Task: estimate the HSEsol+SOC result for the (101) surface of PdTl2 [I4/mcm] (4.4 Å film) (remark: doubtful: it includes the strain energy of another functional's geometry).
Answer: E_surf 0.69 J m-2

Q: What does DFT (r2SCAN) give for the Cd(In) defect (next to 1 P and 3 Sb) in monoclinic GaInPSb [#8] (substitution level 1/9)?
A: The energy of substitution is 0.56 eV.

Q: What does vdW-DF-cx give for the Mo(W) defect (site 1 of 2) in monoclinic tungsten oxide W₃O₈ [#13] (substitution level 1/12)?
A: The N(E) within ~0.4 eV of EF is 0.340 states/eV per atom, the spin polarization ratio near the Fermi energy is -11.89 %, the net spin magnetization integrated over the cell is 0.963 μB and the largest local magnetic moment (spin contribution) is 1.706 μB.

Q: What does PBEsol+D3(BJ) give for the neutral Nᵢ defect in tetragonal Ga₂CaSiN₄ [#121] (32-atom host supercell)?
A: The computed widest DOS gap near the Fermi level EF is 0.533 eV and the computed E_LUMO − E_HOMO is 0.533 eV.

Q: What does PBEsol+D3(BJ) give for a neutral Al-on-Ga antisite in GaAl3P4 [Pmm2] (under -0.75% of biaxial strain in the (100) plane ({110} on the underlying cubic axes), 32-atom cell)?
A: The median of the energy distribution of optical transitions is 4.609 eV.

Task: estimate the DFT (LDA) result for the (112̄0) surface plane of trigonal Sc₃Sb₂S [#164] (slab thickness = 5.9 Å) (remark: doubtful: it includes the strain energy of another functional's geometry).
Answer: E_surf 1.28 J m-2

Task: estimate the PET-OMat-S+D3(BJ) (machine-learned potential) result for the La(Y) defect in double perovskite YBa₂SbO₆ (substitution level 1/4).
Answer: energy of substitution 1.04 eV

Task: estimate the hybrid DFT (HSE06) result for the (101̄0) surface plane of rhombohedral RuCuZn₂ intermetallic [#166] (slab thickness = 7.7 Å).
Answer: N(E) within ~0.2 eV of EF 0.393 states/eV per atom

Experimentally, Ca2CdAs2 (Cmc21) has a = 4.316, b = 16.506, c = 7.142 Å (single crystal, single-crystal X-ray diffraction, on the paper's own axes).
Q: What does DFT (r2SCAN) give for orthorhombic calcium cadmium arsenide Ca₂CdAs₂ [#36]?
A: The unit-cell edge length a is 4.308 Å, the unit-cell parameter b is 16.42 Å and the unit-cell parameter c is 7.208 Å.

Q: What does hybrid DFT (HSE06) give for a neutral Ir-on-Al antisite (5-fold site) in LaIr2Al3 [Cmcm] (24-atom cell, from the pure elements) (remark: doubtful: it includes the strain energy of another functional's geometry)?
A: The E_f is 1.57 eV.

Task: estimate the HSE06+D3(BJ) result for the neutral Se(W) defect in orthorhombic VWS₃Se [#44] (24-atom host supercell).
Answer: net spin magnetization integrated over the cell 4 μB and largest local magnetic moment (spin contribution) 1.168 μB

Q: What does SCAN+rVV10 give for orthorhombic silver fluoride AgF₂ [#71]?
A: The N(E) within ~0.4 eV of EF is 0.547 states/eV per atom.

Task: estimate the DFT (PBEsol) result for the (110) surface plane of tetragonal Ti₂Ag₅ intermetallic [#139] (slab thickness = 6.1 Å).
Answer: N(E) within ~0.2 eV of EF 0.936 states/eV per atom

Task: estimate the r2SCAN+SOC result for the (11-20) surface of HgSbAs [P3m1] (21.8 Å film) (remark: doubtful: it includes the strain energy of another functional's geometry).
Answer: E_surf 0.20 J m-2

Task: estimate the r2SCAN+rVV10 result for the Zr(V) defect in trigonal VNbCSn [#164] (substitution level 1/8).
Answer: N(E) within ~0.4 eV of EF 0.559 states/eV per atom

Task: estimate the hybrid DFT (HSE06) result for the (111) surface plane of cubic Ra₂Sn intermetallic [#225] (slab thickness = 9.8 Å).
Answer: computed minimum direct band gap 0.795 eV

Task: estimate the r2SCAN+SOC result for the (110) surface plane of tetragonal Ta₈V intermetallic [#139] (slab thickness = 13.8 Å).
Answer: work function 4.84 eV

Q: What does r2SCAN-L give for the Hf(Ta) defect (site 3 of 4) in monoclinic tantalum niobium nitride Ta₄NbN₅ [#8] (substitution level 1/12)?
A: The N(E) within ~0.4 eV of EF is 0.234 states/eV per atom.

Q: What does EAM (force field) give for cubic MoCo₂Al intermetallic [#225]?
A: The lowest zone-centre optic mode frequency (negative when imaginary) is 172.8 cm⁻¹.

Q: What does optB88-vdW give for monoclinic Y₆AsSe₅ [#12]?
A: The N(E) within ~0.4 eV of EF is 0.467 states/eV per atom.

Q: What does DFT (r2SCAN) give for the neutral Ru(Ag) defect in rhombohedral Ru₂CoAgAl₄ intermetallic [#166] (32-atom cell, μi = μi(pure element))?
A: The E_f is -2.51 eV.

Q: What does hybrid DFT (HSE06) give for the (010) surface of Cs2Li3Br5 [C2/m] (8.7 Å film)?
A: The computed band gap is 5.33 eV.

Task: estimate the DFT (r2SCAN) result for the (100) surface of CaPt2GeSi [P4/nmm] (12.7 Å film).
Answer: N(E) within ~0.2 eV of EF 0.337 states/eV per atom

Task: estimate the r2SCAN+D3(BJ) result for a nanosheet of monoclinic AgNCO [#11] (N = 3 layers).
Answer: computed band gap 3.22 eV

Q: What does vdW-DF-C09 give for the (11-20) surface of Ca4La [R-3m] (7.6 Å film)?
A: The work function is 1.70 eV.

Q: What does HSEsol give for a nanosheet of rhombohedral lanthanum lead iodide La₂PbI₂ [#166] (thickness 1 layer)?
A: The IP is 4.65 eV.

Task: estimate the BEEF-vdW result for tetragonal hafnium tantalum silicide HfTaSi [#127].
Answer: N(E) within ~0.4 eV of EF 0.515 states/eV per atom

Task: estimate the hybrid DFT (HSE06) result for the (010) surface plane of monoclinic Hg₂Cd₃S₂Te₃ [#8] (slab thickness = 4.4 Å).
Answer: IP 5.98 eV

Q: What does DFT (r2SCAN) give for rhombohedral In₄N₂PAs [#160]?
A: The unit-cell edge length a is 3.862 Å and the unit-cell parameter c is 38.76 Å.

Q: What does optB88-vdW give for hexagonal Zr₆MnSn₂ intermetallic [#189] (remark: doubtful: it includes the strain energy of another functional's geometry)?
A: The formation energy is -0.37 eV/atom.

Q: What does DFT (r2SCAN) give for monoclinic Co₂Pt₂Ni₅ intermetallic [#12]?
A: The unit-cell edge length a is 10.78 Å, the unit-cell parameter b is 3.631 Å, the unit-cell parameter c is 5.724 Å, the density ρ is 12.53 g cm⁻³, the mean NN distance is 2.479 Å and the lattice parameter β (conventional cell) is 108.5 deg.

Task: estimate the DFT (PBEsol) result for NaLiTa2S4 [P-3m1].
Answer: atomic volume 16.3 Å³/atom